Calculated properties

[r2SCAN] B19 AuTi martensite, +1.5% uniaxial strain along [010]: N(E) within ~0.2 eV of EF = 0.766 states/eV per atom, average band velocity magnitude at EF = 3.580 10⁵ m/s, DOS spin polarization near EF = 1.63 %, max. atomic spin moment ms = 0.900 μB, E_strain = 1.042 meV/atom, uniaxial normal stress (compression negative) = 1.413 GPa [measured: unstrained AuTi (orthorhombic Pmma): ordered moment = 0.15 μB (for Ti, neutron diffraction)]
[HSE06] trigonal Sn₄Ru (P3₁21, #152): enthalpy of formation = -0.1 eV atom⁻¹
[HLE17] trigonal GaSnAgF₆ (P3, #143), -1.5% biaxial strain in the (0001) plane: theoretical smallest valence-to-conduction band gap at the same k-point = 5.147 eV
[HSE06] Pb5Se4Te (P63/mmc) (remark: doubtful: it includes the strain energy of another functional's geometry): energy relative to the P3m1 ordering = -0.786 meV/atom
[GLLB-SC] monoclinic ZnCdMg₂Te₄ (Cm, #8), -1% uniaxial strain along [001]: electron band mass = 0.18 m0
[N12] tetragonal CFN (I4mm, #107): electron band mass = 0.86 m0
[PBEsol+DMFT] trigonal Mn₃Sn₃Se₂Te₄ (P3m1, #156): largest local d moment surviving at long times in the paramagnet = 4.741 μB, instantaneous d-shell moment (maximum over sites) = 4.768 μB
[HSE06+D3] triclinic C₈H₁₂N₄ (P1̄, #2), -2.4% uniaxial strain along [001] (remark: doubtful): orientationally averaged effective hole mass (harmonic average) = 8.253 m0
[PET-OMAD-S (machine-learned potential)] monoclinic ZnCdSeTe (Cc, #9): mean atomic volume = 28 Å³ per atom
[r2SCAN] RuCo4Ir3 (Pmmm): N(E) within ~0.2 eV of EF = 1.160 states/eV per atom, DOS spin polarization near EF = -5.79 %, max. atomic spin moment ms = 1.373 μB
[r2SCAN+D3(BJ)] O1-nickel(IV) oxide (P3̄m1, #164), +0.8% uniaxial strain along [1-100]: mean atomic volume = 10 Å³ per atom
[WC] CaSiSe3 (Pm-3m): enthalpy of formation = -0.6 eV atom⁻¹
[PBEsol] tetragonal ZnV₇ (I4/mmm, #139): minimum optical phonon frequency ω_min at the Γ point (imaginary modes negative) = 140.4 cm⁻¹
[HSEsol] cubic RhZrLiSi (F4̄3m, #216): theoretical smallest valence-to-conduction band gap at the same k-point = 2.643 eV, orientationally averaged effective hole mass (harmonic average) = 0.831 m0, Voigt–Reuss–Hill shear modulus = 86.78 GPa, E_Hill = 222.2 GPa, elastic stiffness c11 = 247.6 GPa, elastic stiffness c12 = 129.0 GPa
[PBEsol+D3(BJ)] β-CuCNS (P6₃mc, #186), +3.38% shear strain between [0001] and [11-20]: orientationally averaged effective hole mass (harmonic average) = 0.822 m0
[PBEsol] tetragonal Mn₃Ti₅ (P4/mmm, #123), on the lattice of Zr5Mn3 (remark: doubtful): avg. NN distance rNN = 2.643 Å, average first-shell bond length around the Ti site = 2.922 Å